Li3PTe4 (space group I-42m); r²SCAN; computed E_gap 1.0 eV
KO3Cl phase II (space group R3m); PBE+D3(BJ); computed E_gap 5.1 eV [observed: KO3Cl (P21/m): band gap 8.0 eV (reflection and photoemission yield spectra)]
LaAl2ScO6 (space group P3m1); LAK; computed E_gap 3.7 eV
LuGaO3 (space group P63/mmc), (11-20) in-plane biaxial strain of -1.6%; HSE06@PBE; computed E_gap 4.3 eV
GeSi5N8 (space group Pm), (010) in-plane biaxial strain of +1.6%; RPBE; computed E_gap 4.0 eV
Ga4B3P7 (space group Cm), +3% axial strain along [001] at fixed cross-section; HSE06@PBE; computed E_gap 1.4 eV
GeBi2Te4, sheet; GGA-PBE; computed E_gap 1.0 eV
tetragonal PbTiO3 (space group P4mm), +2% biaxial strain in the (110) plane; HSE; computed E_gap 2.9 eV
CaCu5-type SrCu5 (space group P6/mmm), -3% (0001) biaxial strain, out-of-plane dimension fixed; GGA-PBEsol; computed E_gap 0.0 eV
GeSi5 (space group C2/m), -2% strain applied along the [010] axis; optB88-vdW; computed E_gap 0.4 eV
BaMg2Bi2 (space group P-3m1); HSE06@PBE; computed E_gap 1.0 eV
BaCaHf2O6 (space group Pmm2), under an applied pressure of 6 GPa; PBE0; computed E_gap 6.1 eV
K2AgCoF6 (space group Fm-3m), (001) in-plane biaxial strain of -0.5%; GGA-PBE; computed E_gap 0.0 eV
GeSnO2 (space group P4/nmm); HSE; computed E_gap 0.9 eV
Li2O (space group Fm-3m), at 3 GPa; GLLB-SC; computed E_gap 9.3 eV [observed: Li2O (Fm-3m) at ambient pressure: band gap 8.0 eV]
NiCu3Al4 (space group Pmmm); TPSS; computed E_gap 0.0 eV
CaSiO3 (space group R-3c); rSCAN; computed E_gap 5.0 eV
SnGeSeTe (space group Cm); RPBE (remark: doubtful: the gap is so narrow that the bands may be crossed or inverted); computed E_gap 0.1 eV
Ca4CI4 (space group I4/mmm); r²SCAN; computed E_gap 0.3 eV
In3AlB2N6 (space group Cm), same cell size and shape as Ga3AlB2N6; HSE; computed E_gap 2.2 eV
HfTaN2 (space group P-3m1); DFT-LDA; computed E_gap 0.0 eV
YGaAl2N4 (space group P3m1); GGA-PBEsol; computed E_gap 1.9 eV
high quartz (SiO2); GGA-PBEsol; computed E_gap 5.6 eV [observed: SiO2 (α-quartz, P3121): band gap 8.9 eV]
Ga5ScN6 (space group Cm); GGA-PBEsol; computed E_gap 2.1 eV
Li2GeWO6 (space group P4/m); GGA-PBEsol; computed E_gap 1.7 eV
GaB2AsSb2 (space group Imm2); GGA-PBEsol; computed E_gap 0.3 eV
BaSrZr2O6 (space group P4/mmm), (001) in-plane biaxial strain of +3%; BLYP; computed E_gap 3.1 eV
Ga5Al3Se8 (space group P3m1), +1% biaxial strain in the (0001) plane; r2SCAN+D3(BJ); computed E_gap 1.3 eV
SnSiO4 (space group P-421m), (001) in-plane biaxial strain of +0.75%; HSE06@PBE; computed E_gap 3.5 eV
HfZrSe4 (space group C2/m), (100) in-plane biaxial strain of +0.5%; HSE06@PBE (remark: doubtful: the step to a band edge, which was taken from another method's bands, may not hold here); computed E_gap 0.9 eV
Ge9Si (space group I-4m2), +2.4% shear, axes [001] and [100]; HSE (remark: doubtful: the step to a band edge, which was taken from another method's bands, may not hold here); computed E_gap 0.7 eV
SiPb (space group I-4m2); DFT-LDA; computed E_gap 0.0 eV